Computed values

crystal & space group & case & experiment & method & work function [eV] \\
\hline
Ca12Ag5In(1 0 0) surface & Immm & - & - & r2SCAN & 2.7 \\
In2AsTe3 & Immm & (010) surface & - & RPBE & 4.1 \\
Sc3Se2S2(0 0 1) surface & C2/m & - & - & r²SCAN+rVV10 & 4.3 \\
Tb6Ni2Ga & Immm & (110) surface, no spin & - & r2SCAN & 3.5 \\
La3Ta2N6(0 0 1) surface & I4/mmm & - & - & r2SCAN & 1.8 \\
Gd2Co2Al & Immm & (112) surface & - & r2SCAN & 3.6 \\
WNi3 & I4/mmm & (101) surface, no spin & - & r2SCAN & 4.9 \\
Mg2Cu(0 1 0) surface & Fddd & - & - & r2SCAN & 3.8 \\
Zr2TiN & P63/mmc & (10-13) surface & - & r2SCAN & 3.7 \\
Pd16B3(4 0 -1) surface & C2/c & - & - & RPBE & 4.8 \\
Ti2ZnN(0 1 0) surface & Cmcm & - & - & r2SCAN & 4.7 \\
Nb2ReB2(2 0 1) surface & P4/mbm & - & - & r2SCAN & 4.6 \\
NiRuGa2(1 1 1) surface & P4/mmm & NM calculation & - & r2SCAN & 4.9 \\
L12 Fe3Al(2 2 1) surface & - & - & - & r2SCAN & 4.3 \\
Ca2Pd7ZnP3(1 1 6) surface & I-4m2 & - & - & r2SCAN & 4.3 \\
Ti5Se4(1 1 0) surface & I4/m & - & - & r2SCAN & 3.6 \\
Lu(10-11) surface & P63/mmc & - & Lu (P63/mmc): work function = 3.3 eV (experimental value quoted from Michaelson's 1977 compilation) & r²SCAN+rVV10 & 3.4 \\
anilite Cu7S4(1 1 2) surface & - & - & - & r2SCAN & 5.3 \\
Y2Ni2In(0 6 1) surface & Cmmm & NM calculation & - & PBEsol & 3.5 \\
Mn2Al2Ge(1 0 1) surface & C2/m & - & - & r2SCAN & 4.4 \\
Rh2Sn3 & P63/mmc & (0001) surface & - & r2SCAN & 4.2 \\
Nd3Cu4Ge4 & Immm & (011) surface & - & r2SCAN & 3.5 \\
Ba2AlGe2(3 1 0) surface & C2/m & - & - & r2SCAN & 2.7 \\
HfFeP(2 1 0) surface & Pnma & NM calculation & - & r²SCAN+rVV10 & 4.1 \\